At the PET-OMat-S (machine-learned potential) level, ZnMnTe2 [Pmmm, no. 47] shows a volume of 24.2 Å³/atom. At the DFT-PBE level, InBNSb [R3m, no. 160] shows a volume of 17.8 Å³/atom. According to MS2, w-BN [P63mc, no. 186] (at p = 8 GPa) has a volume of 5.7 Å³/atom. When BN (F-43m) at ambient pressure is measured, the volume is 5.91 Å³/atom (diffraction). According to MACE-MPA-0 (machine-learned potential), SnPbSi2O8 [Pmmm] has a volume of 11.0 Å³/atom. At the MACE-MPA-0 (machine-learned potential) level, WMo5C6 [Amm2, no. 38] (uniaxial [001] strain of -1.5%) shows a volume of 10.2 Å³/atom. According to DFT (LDA), wurtzite InAs [P63mc, no. 186] has a volume of 27.2 Å³/atom. Measurements on InAs (F-43m) find a volume of 27.79 Å³/atom (diffraction). At the MACE-MPA-0+D3(BJ) (machine-learned potential) level, BaPbZr2O6 [Pmm2, no. 25] shows a volume of 15.1 Å³/atom. At the PBE+D3(BJ) level, ordered NbS1.5Te0.5 [Pmn21, no. 31] shows a volume of 20.6 Å³/atom. At the SevenNet-0 (machine-learned potential) level, ordered In0.8Ga0.2P0.6Sb0.4 [R3m, no. 160] (ε_biax = -1.5% in the (11-20) plane) shows a volume of 28.6 Å³/atom. At the DFT (LDA) level, Ti6BC3 [Amm2, no. 38] shows a volume of 10.3 Å³/atom. At the PET-OMAD-S+D3(BJ) (machine-learned potential) level, ScGa4Al3N8 [Pm] shows a volume of 11.2 Å³/atom. According to PET-OMat-S (machine-learned potential), Ni12HgAl3 [P4/mmm, no. 123] has a volume of 11.7 Å³/atom. At the optB88-vdW level, B2 RuSi shows a volume of 12.9 Å³/atom. At the PET-OMat-S (machine-learned potential) level, ordered Co2In0.5Al0.5B2 [Cmmm, no. 65] shows a volume of 9.7 Å³/atom. According to PET-OMat-S+D3(BJ) (machine-learned potential), NbCl2I2 [Immm, no. 71] has a volume of 29.9 Å³/atom. According to PBE+D3(BJ), NbSeTe [P-6m2, no. 187] has a volume of 23.2 Å³/atom. At the rigid-ion Morse (force field) level, ordered MnZr0.5Ti0.5O3 [R3, no. 146] shows a volume of 11.9 Å³/atom. At the PET-MAD-S 1.6 (machine-learned potential) level, ordered Cd0.5Zn0.5Ga2O4 [F-43m, no. 216] (at p = 20 GPa) shows a volume of 10.0 Å³/atom. At the DFT-PBEsol level, Ba3Hf2Te7 [I4/mmm] shows a volume of 35.6 Å³/atom. According to SevenNet-l3i5 (machine-learned potential), α-cristobalite GeO2 has a volume of 15.8 Å³/atom. Measurements on GeO2 (P42/mnm) find a volume of 9.26 Å³/atom (diffraction). According to PBE+D3(BJ), Cs2Pb2Cl3I3 [P-4m2] has a volume of 44.3 Å³/atom. According to vdW-DF, LaRh2As2 [P4/nmm] has a volume of 20.2 Å³/atom. At the PBEsol+D3(BJ) level, ordered Mg0.5Zn0.5O [P3m1, no. 156] (ε_biax = -0.75% in the (0001) plane) shows a volume of 11.6 Å³/atom. According to DFT-PBE, KBiSn2O6 [Amm2, no. 38] has a volume of 14.2 Å³/atom. At the GFN1-xTB (tight binding) level, In2Ga2AlAs5 [Cm] (remark: doubtful: the cell isn't fully relaxed) shows a volume of 24.0 Å³/atom. According to DFT-PBEsol, Zr2TiMoSi8 [P2, no. 3] has a volume of 14.8 Å³/atom. At the DFT-r2SCAN level, HfTiS4 [I-4m2] (+1.5% biaxial strain in the (100) plane) shows a volume of 22.4 Å³/atom. At the PBE+D3(BJ) level, rock-salt NaBr shows a volume of 25.7 Å³/atom. When NaBr (Fm-3m) is measured, the volume is 26.65 Å³/atom (305 K, diffraction). At the PBE+D3(BJ) level, delta-GaSe [P63mc] (-1.2% biaxial strain in the (0001) plane) shows a volume of 24.1 Å³/atom. Experiment gives unstrained GaSe (P63mc) a volume of 24.41 Å³/atom (diffraction). According to PET-OMat-S+D3(BJ) (machine-learned potential), HfSSe [P-3m1] has a volume of 22.9 Å³/atom. According to PBE+D3(BJ), Mg4H2O5 [P-3m1, no. 164] (uniaxial [1-100] strain of +1.5%) has a volume of 8.7 Å³/atom. At the PET-OMAD-S (machine-learned potential) level, NiPtAg6Cu8 [Pm] (+1.2% biaxial strain in the (010) plane) shows a volume of 13.8 Å³/atom.